Benchmark for NaSCN·2H2O (C2/c)

Volume: lab: 12.47 Å³/atom (diffraction) | calculated: r²SCAN+rVV10 11.9 Å³/atom